First-principles data

| Formula | Space group | System | lab value | Method | Result |
|---|---|---|---|---|---|
| monoclinic Pb3TeO6 | C2/m, No. 12 | - | - | vdW-DF-cx | density 9.02 g/cm³ |
| Ti2CN | R-3m | - | Ti2CN (alloy, Fm-3m): Young's modulus 430 GPa (sound velocity) | r2SCAN+rVV10 | shear modulus 212 GPa; Young's modulus 510 GPa |
| triclinic Al15Mg24SbN32 | P1, No. 1 | spin-restricted | - | r2SCANh | calculated band gap 2.29 eV |
| tetragonal HfSiTe (hafnium silicon telluride) | P4/nmm, No. 129 | - | volume 21.84 Å³/atom (diffraction) | r2SCAN+D4 | volume 22.4 Å³/atom |
| CaFeSi | P4/nmm | - | - | r²SCAN | formation energy -0.37 eV/atom |
| AgMg7V8O16 | P-1 | - | - | r²SCAN | volume 9.8 Å³/atom |
| Y2Zr2N3 | Cm | - | - | r²SCAN | formation energy -1.65 eV/atom |
| monoclinic IrY2Ge | P2_1/m, No. 11 | - | - | r²SCAN | bulk modulus 96 GPa |